DFT results

- LaCuF5 (space group C2/c): r2SCAN+U magnetic moment per atom 0.00 μB/atom
- triclinic C₁₂H₁₃BF₂O₄ (space group P-1): HSE06 theoretical energy gap 3.49 eV
- orthorhombic CrAsTe (space group Pca2₁): r²SCAN theoretical energy gap 0.75 eV
- monoclinic La₈In intermetallic (space group C2/m): r²SCAN CIELAB lightness L* 88, CIELAB a* -2, b* coordinate in CIELAB colour space 2, C* (CIELAB color) 2
- BaZnBe2(BO3)2F2 (space group P-3): r2SCAN+SOC band gap Eg including spin-orbit coupling (r2SCAN) 5.95 eV
- orthorhombic strontium magnesium manganese selenide (SrMg₂MnSe₄) (space group Cmcm): HSE06 theoretical energy gap 2.78 eV
- LaC (space group C2/m): r²SCAN La 5d electron count per atom (filled states) 2.1, band center ε_5d − EF of occupied La states -2.20 eV, La 4f electron count per atom (filled states) 0.2, band center ε_4f − EF of occupied La states -1.83 eV, C 2p electron count per atom (filled states) 3.0, band center ε_2p − EF of occupied C states -3.90 eV
- lizardite Mg₃Si₂O₅(OH)₄ (space group P6₃cm): r2SCAN+rVV10 theoretical energy gap 4.98 eV
- monoclinic barium niobium vanadium oxide (Ba₃NbV₂O₉) (space group Cm): r2SCAN+U ⟨q_Bader⟩(Ba) 1.58 e, ⟨q_Bader⟩(Nb) 2.78 e, ⟨q_Bader⟩(V) 2.08 e, ⟨q_Bader⟩(O) -1.30 e
- orthorhombic Sc₆NiPd₅ intermetallic (space group Immm): r²SCAN minimum scandium–nickel bond distance d_min 2.78 Å, minimum scandium–palladium bond distance d_min 2.81 Å
- rhombohedral cesium rubidium platinum hydride (CsRbPtH₂) (space group R3m): r2SCAN+rVV10 average QTAIM atomic volume of Cs 39.6 Å³, average QTAIM atomic volume of Rb 30.6 Å³, average QTAIM atomic volume of Pt 37.3 Å³, average QTAIM atomic volume of H 12.1 Å³
- Y4SnSb2Se (space group P2/m): r2SCAN+rVV10 formation energy from the elements -1.44 eV/atom
- hexagonal LaYMg₁₄ intermetallic (space group P-6m2): r²SCAN formation energy from the elements 0.02 eV/atom
- rhombohedral KSn₂(AsO₄)₃ (space group R-3c): HSE06 theoretical energy gap 4.17 eV
- orthorhombic rubidium copper cobalt fluoride (Rb₂CuCoF₆) (space group Cmmm): r2SCAN+U conduction-band effective mass 6.60 m_e
- orthorhombic Ta₂V₃Mo₃ intermetallic (space group Immm): r²SCAN elastic constant C11 335 GPa, elastic constant C12 154 GPa, elastic constant C13 171 GPa, elastic constant C22 287 GPa, elastic constant C23 189 GPa, elastic constant C33 334 GPa
- Ba2MgPt2 (space group Immm): r²SCAN incompressibility 42 GPa
- tetragonal platinum indium silicide (PtInSi) (space group P4/nmm): r²SCAN plasma frequency 6.39 eV, r.m.s. Fermi speed 9.97 ×10⁵ m/s, electrical resistivity times electron MFP 12.9 ×10⁻¹⁶ Ω m², lowest Drude plasma frequency 5.11 eV, highest plasma frequency ωp in any direction 6.95 eV, figure of merit ρλ along the optimal transport axis 10.9 ×10⁻¹⁶ Ω m²
- tetragonal lanthanum palladium telluride (La₅PdTe₄) (space group I4/mmm): r2SCAN+rVV10 minimum lanthanum–palladium bond distance d_min 2.87 Å, minimum lanthanum–tellurium bond distance d_min 3.22 Å
- orthorhombic zirconium iron boride (ZrFe₅B₂) (space group Immm): r²SCAN magnetic moment at the Zr site -0.23 Bohr magnetons, magnetic moment at the B site -0.18 Bohr magnetons
- orthorhombic Ca₅Ni intermetallic (space group Pnma): r²SCAN ρλ along the worst axis 31.5 ×10⁻¹⁶ Ω m²
- monoclinic copper tantalum fluoride (CuTaF₆) (space group C2/m): r2SCAN+rVV10 average QTAIM atomic volume of Cu 14.0 Å³, average QTAIM atomic volume of Ta 8.7 Å³, average QTAIM atomic volume of F 14.1 Å³
- monoclinic cesium erbium neptunium selenide (Cs₂Er₂NpSe₆) (space group C2/m): r2SCAN+rVV10 net magnetic moment excluding 4f moments 0.00 μB per formula unit
- monoclinic Na₄GeSe₄·14H₂O (space group C2): r2SCAN+rVV10 cell volume per atom 10.4 Å³/atom; vs expt.: volume = 10.98 Å³/atom (diffraction)
- C9H16O5 (space group P21): r2SCAN+rVV10 E above hull 193 meV atom⁻¹, cohesive energy (E_coh) 4.44 eV/atom, calculated density 1.49 g cm⁻³
- orthorhombic Ba₄PtZn₃ intermetallic (space group Pmm2): r²SCAN imaginary part of the interband dielectric function at 0.5 eV 61, imaginary part of the interband dielectric function at 0.75 eV 38, imaginary part of the interband dielectric function at 1 eV 27, imaginary part of the interband dielectric function at 1.25 eV 22, imaginary part of the interband dielectric function at 1.5 eV 17, imaginary part of the interband dielectric function at 2 eV 9.9
- VCrB2 (space group Amm2): r²SCAN modulus of elasticity in shear 237 GPa, elastic modulus 564 GPa, transverse contraction ratio 0.19, calculated density 6.03 g cm⁻³, hydrostatic bulk modulus 303 GPa, universal anisotropy index (5G_V/GR + KV/KR − 6) 0.11
- tetragonal neodymium palladium silicide (NdPd₂Si₂) (space group I4/mmm): r²SCAN imaginary part of the interband dielectric function at 0.5 eV 37, imaginary part of the interband dielectric function at 0.75 eV 39, imaginary part of the interband dielectric function at 1 eV 27, imaginary part of the interband dielectric function at 1.25 eV 19, imaginary part of the interband dielectric function at 1.5 eV 13, imaginary part of the interband dielectric function at 2 eV 8.9
- hexagonal HfZrCu₂Ga₂ intermetallic (space group P-6m2): r²SCAN plasma frequency 2.72 eV, r.m.s. Fermi speed 4.55 ×10⁵ m/s, electrical resistivity times electron MFP 32.6 ×10⁻¹⁶ Ω m², lowest Drude plasma frequency 1.92 eV, highest plasma frequency ωp in any direction 3.05 eV, figure of merit ρλ along the optimal transport axis 27.0 ×10⁻¹⁶ Ω m²
- orthorhombic Zr₂VCo₂ intermetallic (space group Immm): r²SCAN modulus of elasticity in shear 45.2 GPa, elastic modulus 124 GPa, transverse contraction ratio 0.37, calculated density 7.40 g cm⁻³, hydrostatic bulk modulus 165 GPa, universal anisotropy index (5G_V/GR + KV/KR − 6) 0.61
- monoclinic ScZr₂Au₆ intermetallic (space group C2/m): r²SCAN plasma frequency 3.29 eV, r.m.s. Fermi speed 4.65 ×10⁵ m/s, electrical resistivity times electron MFP 22.6 ×10⁻¹⁶ Ω m², lowest Drude plasma frequency 3.00 eV, highest plasma frequency ωp in any direction 3.79 eV, figure of merit ρλ along the optimal transport axis 16.3 ×10⁻¹⁶ Ω m²
- hexagonal scandium ruthenium indium germanide (Sc₃RuIn₃Ge₂) (space group P-62m): r²SCAN electronic density of states at the Fermi level N(EF) 0.30 per eV per atom